## wolframite-type ScNbO4 (space group P2/c), -1% uniaxial strain along [001]
GGA-PBEsol results
strain energy per atom: 0.735 meV per atom
uniaxial stress (tension positive): -2.036 GPa

## V3Mo (space group Cmcm)
GGA-PBEsol results
density of electronic states g(E) within roughly 0.2 eV on either side of the Fermi level: 1.307 states/eV per atom
modulus of rigidity (Hill average): 46.71 GPa
E_VRH: 130.8 GPa
VRH Poisson's ratio: 0.400
v_L (polycrystal): 6.046 km s⁻¹
aggregate shear-wave velocity V_S: 2.470 km s⁻¹

## Rb2NaInBr4 (space group P2/m)
N12-SX results
calculated smallest valence-to-conduction band gap at the same k-point: 3.872 eV

## HfV5 (space group P-3m1), on the lattice of NbV5
r²SCAN results
density of electronic states g(E) within roughly 0.2 eV on either side of the Fermi level: 1.527 states/eV per atom
intraband plasma frequency ω_p (isotropic average): 4.681 eV
intraband plasma frequency ω_p (E ∥ ab): 4.479 eV
Drude ħω_p (c-axis component): 5.061 eV
direction-averaged ρλ: 7.172 10⁻¹⁶ Ω m²
basal-plane ρλ: 7.335 10⁻¹⁶ Ω m²

## Cd2SiS4 (space group I-42m), +1% uniaxial strain along [100]
r²SCAN results
static k value: 9

## Pd2Ag3 (space group R-3m)
HSE06 results
calculated band gap: 0.0 eV

## Cd2CoSn (space group P6_3/mmc)
r²SCAN results
density of electronic states g(E) within roughly 0.2 eV on either side of the Fermi level: 0.343 states/eV per atom
modulus of rigidity (Hill average): 39.49 GPa
E_VRH: 104.0 GPa
stiffness matrix element C11: 164.5 GPa
stiffness matrix element C12: 100.1 GPa
stiffness matrix element C13: 49.79 GPa

## Li2Be2PSb (space group P4mm)
AK13 results
average high-frequency dielectric constant: 8.340
n_avg (long-wavelength limit, mean over directions): 2.888

## TaNi2Si2 (space group I4/mmm)
HSE06 results
formation enthalpy: -0.6 eV atom⁻¹

## Ba4SiGeO8 (space group Pmn21), at 8 GPa
HSE06 results
calculated band gap: 6.6 eV

## Ca2P2O7 (space group C2/m)
MACE-MPA-0 (machine-learned potential) results
bulk modulus: 88 GPa

## Hf2Pd3Ag (space group P4mm)
BEEF-vdW results
volume: 18 Å^3/atom

## Mn3Fe2RuNi3Ga3 (space group Imm2)
HSE06 results
remark: doubtful
mixing energy relative to MnRuNiGa and MnFeNiGa in the F-43m structure: 9.089 meV per atom

## PoTeSe4 (space group P2/m), +5.4% shear strain between [100] and [010]
LDA results
remark: without LO-TO splitting
highest Γ-point phonon frequency: 209 1/cm

## RuRh3 (space group Cmmm)
TPSS results
density of electronic states g(E) within roughly 0.2 eV on either side of the Fermi level: 1.215 states/eV per atom
⟨v_F⟩: 4.900 10⁵ m/s

## Sn2GeSi9 (space group P3m1)
r²SCAN results
remark: without LO-TO splitting
highest Γ-point phonon frequency: 480 1/cm

## Hf3PtS7Te (space group R3m)
r²SCAN results
density: 6.405 g/cm3
average nearest-neighbor distance: 2.502 angstrom
length of lattice vector a: 7.498 angstrom
c-axis lattice parameter: 17.29 angstrom
⟨d_NN⟩ (Hf site, 6-fold coordination): 2.604 angstrom

## In2AlGa3N6 (space group P1)
r²SCAN results
density: 6.109 g/cm3
average nearest-neighbor distance: 1.953 angstrom
length of lattice vector a: 5.644 angstrom
cell length b: 5.672 angstrom
c-axis lattice parameter: 5.691 angstrom
⟨d_NN⟩ (N site, 4-fold coordination): 2.013 angstrom

## Pt2Au (space group I4/mmm), on the lattice of Pt2Pd
GGA-PBEsol results
basal-plane ρλ: 5.515 10⁻¹⁶ Ω m²
c-axis resistivity scaling figure of merit (ρ_0λ): 6.468 10⁻¹⁶ Ω m²

## InGa3Al2Sb6 (space group P3m1)
HSE06 results
calculated smallest valence-to-conduction band gap at the same k-point: 0.543 eV

## Sr2SeH2 (space group I4/mmm), +6.75% shear strain between [110] and [001]
r²SCAN results
min. optical phonon freq. at Γ (imag. as negative): 80.19 1/cm
average high-frequency dielectric constant: 4.556
n_avg (long-wavelength limit, mean over directions): 2.134

## Cu3Sn2Pb (space group R32)
r²SCAN results
min. optical phonon freq. at Γ (imag. as negative): 61.08 1/cm

## LaTe2 (space group Pmmn)
r²SCAN results
volume: 32 Å^3/atom
lab value: LaTe2 (P4/nmm): volume 31.74 Å³/atom (diffraction)

## Sn3Ge2Si7 (space group Cm)
GGA-PBEsol results
min. optical phonon freq. at Γ (imag. as negative): 21.77 1/cm

## LaAuSi2 (space group R-3m), on the lattice of LaRhSi2
HSE06 results
calculated band gap: 0.0 eV

## Mg2ZrAu4Ge (space group P4/mmm)
HSE06 results
calculated band gap: 0.0 eV

## Eu2Cu2SiGe (space group P-6m2)
mBEEF results
volume: 21 Å^3/atom

## CsRb2AsF6 (space group R3), on the lattice of CsRb2SbF6
GGA-PBEsol results
remark: without LO-TO splitting
highest Γ-point phonon frequency: 463 1/cm

## VFeF6 (space group R-3), -2% biaxial strain in the (0001) plane
GGA-PBEsol results
volume: 13 Å^3/atom

## Cs4ZnP2 (space group R-3m), -1.6% biaxial strain in the (0001) plane
GGA-PBEsol results
remark: without LO-TO splitting
highest Γ-point phonon frequency: 409 1/cm

## Mg3SnTe4 (space group P4/mmm)
TASK results
electron band mass: 0.27 m₀

## CaInCl3 (space group Cmcm)
GGA-PBEsol results
min. optical phonon freq. at Γ (imag. as negative): 30.42 1/cm
average high-frequency dielectric constant: 3.873
n_avg (long-wavelength limit, mean over directions): 1.968